With r2SCAN, we obtain for titanite-type CaSi₂O₅ (C2/c) an average volume per atom of 10.0 Å³/atom. Experiment gives it a volume of 10.00 Å³/atom (diffraction).
With r²SCAN+rVV10, we obtain for RhZn₃As₃ (C2/m) an average volume per atom of 18.3 Å³/atom.
Calculations on Al₂B₅ (Cmmm) with r2SCAN yield an average volume per atom of 8.8 Å³/atom.
Calculations on SrAg₃GaSe₄ (Pca2₁) with r2SCAN yield an average volume per atom of 25.9 Å³/atom.